DFT results

Compound  Space group  System  Theory  Remark  Result  lab value
Sc3Co4Hg  R-3m  on the lattice of Sc3Co4Zn  r2SCAN meta-GGA  -  density of states within about 0.2 eV of the Fermi energy 0.495 states/eV per atom  -
W3Te4  P63/m  -  DFT (PBEsol)  -  enthalpy of formation 0.21 eV per atom  -
CaIrO3-type MgGeO3  -  (100) biaxial strain, ε = -1%  HSE06 hybrid DFT  -  E_onset (α = 10 μm⁻¹) 6.128 eV; optical reflectance for 589 nm light 8.757 %; refractive index n (λ = 589 nm) 1.841; extinction coefficient κ (λ = 589 nm) 0.000; refractive index n (λ = 193 nm) 2.081; extinction coefficient κ (λ = 193 nm) 0.185  unstrained MgGeO3 (phase not stated): refractive index 1.741 (at 589 nm, least principal value)
C4 Hf1 Ti3  Cmmm  -  HSE06 hybrid DFT  -  density of states within about 0.2 eV of the Fermi energy 0.095 states/eV per atom  -
hcp Li  -  -  MEAM (force field)  -  bulk elastic modulus 14 GPa  Li (bcc, Im-3m): bulk modulus 12 GPa
Ba1 Ca1 O6 Ti2  P4mm  -  optB88-vdW  -  calculated E_g (direct) 2.320 eV  -
Cu1 Gd1 Si1  P63/mmc  (10-10) biaxial strain, ε = -1.5%  DFT (PBEsol)  -  density of states within about 0.2 eV of the Fermi energy 0.337 states/eV per atom; spin polarization near E_F 51.82 %; maximum atom-resolved spin moment 6.815 Bohr magnetons; E_strain 5.383 meV/atom; mean in-plane stress σ_∥ (positive = tensile) -3.083 GPa  -
Co7 Pd1 Pt4  P-1  -  BEEF-vdW  -  density of states within about 0.4 eV of the Fermi energy 1.093 states/eV per atom; spin polarization near E_F -63.95 %; maximum atom-resolved spin moment 1.806 Bohr magnetons  -
Cd1 In2 Te2  P21/m  -  DFT-LDA  doubtful: it includes the strain energy of another functional's geometry  enthalpy of formation -0.13 eV per atom  -
Pb2SnSiSb4  I-4  -  TM  -  calculated E_g 0.00 eV  -
As1 Pd1 Pt2 Te1  P21/m  -  HSE06 hybrid DFT  doubtful: it includes the strain energy of another functional's geometry  enthalpy of formation -0.36 eV per atom  -
Co3 Zn4  R-3m  lattice fixed to that of Ir3Zn4  DFT-LDA  doubtful: a control may not isolate what it is meant to, or may not be quite as described  net spin moment 0.35 Bohr magnetons per atom  -
Mg2 S1 Se4 Zn3  R3m  -  DFT (PBEsol)  -  hole eff. mass (directional harmonic avg.) 0.303 mₑ  -
PtBi  P63/mmc  on the lattice of PtSb  HISS+SOC  -  calculated E_g 0.00 eV  unstrained PtBi (B8_1, P63/mmc): band gap 0 eV (a metal, no gap)
S2 Ta1  R3m  under an applied pressure of 6 GPa  optB88-vdW  -  volume 18.0 A^3/atom  S2 Ta1 (Fmm2) at ambient pressure: volume 35.06 Å³/atom (diffraction)
Ag2PuCl6  C2/m  -  DFT (PBEsol)  -  net spin moment 0.44 Bohr magnetons per atom  -
Bi1 S1 Sn1  C2/m  -  vdW-DF-cx  -  volume 30.0 A^3/atom  -
La3 Mg1 O1  Pm-3m  -2% axial strain in the [001] direction  r2SCAN meta-GGA  -  calculated density 5.699 g/cm^3; mean nearest-neighbour (NN) spacing 2.753 Å; shortest Mg–X distance (X in the first shell) 3.596 Å; maximum distance from Mg to its first-shell neighbors 3.642 Å; average strain perpendicular to the loading direction 0.532 %  -
Al5 Mo1  R32  -  TM  -  enthalpy of formation -0.24 eV per atom  -
Al1 As2 In4 P3  Imm2  lattice fixed to that of Ga4AlP3As2  PBE0  -  calculated E_g 2.15 eV  -
Fe3 Mn1 N4  P-43m  -  DFT (PBEsol)  -  volume 9.3 A^3/atom  -
Nb2 S2 Se2 Te2 W1  P3m1  -  HSE06 hybrid DFT  -  calculated E_g 0.00 eV  -
Pt1 Se6 Sn1 Zr1  P-31c  -  r2SCAN+rVV10  -  hole eff. mass (directional harmonic avg.) 0.551 mₑ; energy difference ΔE with respect to the P312 ordered configuration -7.148 meV/atom  -
Bi1 Fe1 Ga2 O6  R3  lattice fixed to that of BiIn2FeO6  DFT (PBEsol)  -  net spin moment 0.50 Bohr magnetons per atom  -
Co1 F4 Sr1  Cmcm  -  r2SCAN meta-GGA  -  calculated density 4.410 g/cm^3; mean nearest-neighbour (NN) spacing 2.077 Å; lattice parameter along the a axis 4.138 Å; unit-cell parameter b 14.86 Å; unit cell dimension c 5.450 Å; mean bond length between the Co site and its 6 nearest neighbours 2.008 Å  -
Cr1 K2 Se2  Ibam  -  r2SCAN+rVV10  not the ground state  calculated E_g 0.00 eV  -
Ga1 Mn4 Zn1  Cmmm  -  DFT (PBEsol)  -  density of states within about 0.2 eV of the Fermi energy 0.879 states/eV per atom  -
Ga1 S1  R-3m  under an applied pressure of 1 GPa  mBEEF  doubtful  m_e* 0.54 mₑ  -
Ba1 S3 Sn1  Cmcm  -  PET-MAD-S 1.6 (machine-learned potential)  -  enthalpy of formation -1.29 eV per atom  -
Fe1 Mn1 Ni4 Pt2  P-4m2  -  DFT (PBEsol)  -  density of states within about 0.4 eV of the Fermi energy 1.302 states/eV per atom; spin polarization near E_F -1.49 %; maximum atom-resolved spin moment 2.963 Bohr magnetons  -
Nb1 Zn4  R-3m  -  HSE06 hybrid DFT  -  volume 15.7 A^3/atom  -
1T-HfTe2  -  (0001) biaxial strain, ε = -1.2%  r2SCAN+D3(BJ)  -  volume 30.1 A^3/atom  -